Simulation summary

crystal, symmetry, case, theory, remark, result, experiment
CrNbC2, "P-6m2, no. 187", -, MACE-MPA-0 (machine-learned potential), without LO-TO splitting, top optical phonon 525 cm-1, -
Co4FePt3, I4/mmm, +2% biaxial strain in the (001) plane, DFT (PBE), -, net moment 1.41 μB/atom, -
CdSeMoO6, -, "sheet, +1.5% biaxial strain in its plane", DFT-LDA, -, electron affinity 5.48 eV, -
Al2AsSb, R3m, -1% biaxial strain in the (11-20) plane, PET-OMAD-S (machine-learned potential), -, volume 25.6 Å³/atom, -
Ni2GaAs, Pmc21, +2% biaxial strain in the (001) plane, MACE-MPA-0 (machine-learned potential), -, volume 14.1 Å³/atom, -
hcp nickel, "P63/mmc, no. 194", no spin, DFT (PBE), doubtful, density of states within about 0.4 eV of the Fermi level 2.291 states/eV per atom, -
CoGa2O4, Fd-3m, +2% uniaxial strain along [110], TASK, doubtful: the result may have an error that comes from the set-up or the analysis, mean electron mass 0.35 m_e, -
ZrCrN2, "P-6m2, no. 187", on the lattice of ZrMoN2, DFT (PBE), doubtful, density of states within about 0.2 eV of the Fermi level 0.480 states/eV per atom; mean Fermi velocity 1.574 10⁵ m/s, -
Eu2FeB4, "Ibam, no. 72", -, PBE+U, -, volume 18.0 Å³/atom, -
Nb4C3Si MAX phase, -, "-3% uniaxial strain along [0001], other dimensions held", r2SCAN meta-GGA, -, computed band gap 0.00 eV, -
PbGeCl2I2, "R-3m, no. 166", -, rev-vdW-DF2, -, energy of formation -0.87 eV/atom, -
La2BiInO6, "P-6m2, no. 187", -, MACE-MPA-0 (machine-learned potential), without LO-TO splitting, top optical phonon 590 cm-1, -
β-Ge3N4, P63/m, -, DFT (PBEsol), -, lowest optical phonon at the zone centre (negative if imaginary) 105.6 cm⁻¹; mean electronic relative permittivity 5.123; long-wavelength refractive index (mean over directions) 2.264; birefringence (extraordinary less ordinary index) 0.029, Ge3N4 (Fd-3m): refractive index 2.4 (Brillouin scattering combined with laser ultrasonics)
CdSb (cadmium antimonide), "Pbca, no. 61", -3% biaxial strain in the (010) plane, DFT (PBE), -, volume 29.3 Å³/atom, unstrained CdSb (Pbca): volume 28.46 Å³/atom (diffraction)
Ta3WC4, C2/m, C2/m order with 46% unlike pairs, PW91, doubtful: it includes the strain energy of another functional's geometry, energy relative to the C2/m order with 42% unlike pairs -2.306 meV/atom, -
CrTaS4, "Cmmm, no. 65", -, SevenNet-l3i5 (machine-learned potential), -, lowest optical phonon at the zone centre (negative if imaginary) -64.72 cm⁻¹, -